GaAlB2N4 (space group Cm) (-2.4% biaxial strain in the (100) plane, other dimensions held) was studied in TPSSh, where its theoretical smallest direct gap equals 4.964 eV. NaBeP (sodium beryllium phosphide) (space group P63/mmc) was studied in r2SCAN, where its density equals 2.053 g/cm³, its mean distance to the nearest neighbour equals 2.428 Å, its lattice constant a equals 3.676 Å, its lattice constant c equals 8.707 Å and its mean distance from the P site to its 3 nearest neighbours equals 2.122 Å. Sc2InAlN4 (space group P4mm) was studied in HLE17, where its mean electron effective mass equals 0.36 electron masses. Within LDA, FeS (iron sulfide) (space group P4/nmm) (+2% uniaxial deformation along [100], cell otherwise fixed) is found to have a density of states within about 0.2 eV of the Fermi level of 0.544 states/eV per atom, a mean Fermi velocity of 2.965 10⁵ m/s, an energy relative to the unstrained cell of 2.922 meV/atom and a uniaxial stress, positive in tension of 3.342 GPa. intermetallic CaPtNiGa2 (space group I-4m2) was studied in HSE06, where its lowest optical phonon at the zone centre (negative if imaginary) equals 110.8 cm⁻¹. Within PBEsol, intermetallic MgLaPt2Zn2 (space group P-3m1) is found to have a density of states within about 0.2 eV of the Fermi level of 0.369 states/eV per atom, a shear modulus (Hill average) of 36.59 GPa, a Young's modulus (Hill average) of 98.32 GPa, an elastic constant C11 of 179.1 GPa, an elastic constant C12 of 112.3 GPa and an elastic constant C13 of 62.07 GPa. intermetallic AgCo4Sn (space group F-43m) was studied in HSE06, where its theoretical band gap equals 0.00 eV. Hf2GaC (space group P63/mmc) was studied in rev-vdW-DF2, where its density of states within about 0.2 eV of the Fermi level equals 0.299 states/eV per atom. Within PBEsol, Ge3Sn2S3Se2 (space group R3m) (at 2 GPa) is found to have a lowest optical phonon at the zone centre (negative if imaginary) of 36.14 cm⁻¹. Within r2SCAN+D3(BJ)-ATM+SOC, V4N3 (vanadium nitride) (space group I4/mmm) is found to have a density of states within about 0.2 eV of the Fermi level of 0.560 states/eV per atom. ZnHg3S3Te (space group Pmn21) was studied in PET-OMat-S+D3(BJ) (machine-learned potential), where its bulk modulus equals 53 GPa. TaMo2Ga (space group P4/mmm) was studied in HSE06, where its elastic Debye temperature equals 400.0 K. PdNiGe2 (palladium nickel germanide) (space group Pmc21) (with the lattice vectors of CoNiGe2) was studied in r2SCAN, where its mean distance to the nearest neighbour equals 2.323 Å and its mean distance from the Pd site to its 10 nearest neighbours equals 2.598 Å. Within LDA, rock salt SrO is found to have a volume of 16.4 Å³ per atom. In the lab, it shows a volume of 17.18 Å³/atom (diffraction). Sr2Lu2AgAuS6 (space group Amm2) was studied in PBEsol, where its hole mass (harmonic mean over directions) equals 0.513 m_e, its shear modulus (Hill average) equals 24.20 GPa, its Young's modulus (Hill average) equals 64.16 GPa, its highest zone-centre vibration of the computed cell equals 311.4 cm⁻¹, its energy of mixing from SrLuAuS3 and SrLuAgS3 in the Cmcm structure equals -0.553 meV/atom and its Poisson's ratio (Hill average) equals 0.325. Within PET-OMat-S (machine-learned potential), BeTe (beryllium telluride) (space group P42/mnm) (at 2 GPa) is found to have a mean lattice thermal conductivity at 300 K of 23.98 W/(m K), a lattice thermal conductivity across the c axis at 300 K of 18.71 W/(m K), a lattice thermal conductivity along the c axis at 300 K of 34.52 W/(m K) and a mean lattice thermal conductivity at 300 K with a single isotope of each element of 27.71 W/(m K). Within PBEsol, NaAcPb2Se3S (space group Immm) is found to have a longitudinal speed of sound in a polycrystal of 3.481 km/s, a transverse speed of sound in a polycrystal of 1.911 km/s and an elastic Debye temperature of 208.9 K. Within BEEF-vdW, ZnBiI (zinc bismuth iodide) (space group Cmcm) (uniaxial strain ∥ [001]: +1.6%) is found to have a lowest optical phonon at the zone centre (negative if imaginary) of 32.03 cm⁻¹. Ca3PbF8 (calcium lead fluoride) (space group Pm-3m) was studied in r2SCAN, where its density equals 4.591 g/cm³, its mean distance to the nearest neighbour equals 2.397 Å, its lattice constant a equals 5.576 Å, its mean distance from Ca to its 8 nearest neighbours equals 2.387 Å and its mean distance from Pb to its 8 nearest neighbours equals 2.500 Å. Within PBEsol, CoPdNi4 (space group Cmmm) (+2.25% biaxial strain in the (001) plane) is found to have a volume of 11.4 Å³ per atom. Within rVV10, Ge4SnSSe4 (space group R3m) (remark: doubtful: it includes the strain energy of another functional's geometry) is found to have a formation energy of -0.30 eV per atom. AgBO2 (space group C2/c) was studied in MGGAC, where its hole mass (harmonic mean over directions) equals 1.936 m_e. Within HSE06, rutile SnO2 (space group P42/mnm) (+3.6% uniaxial deformation along [001], cell otherwise fixed) is found to have a theoretical band gap of 2.26 eV. In the lab, unstrained SnO2 (rutile, P42/mnm) shows a band gap of 3.54 eV (298 K, direct). BiSb3Se4Te2 (space group R3m) was studied in LDA (remark: doubtful: it includes the strain energy of another functional's geometry), where its formation energy equals -0.19 eV per atom.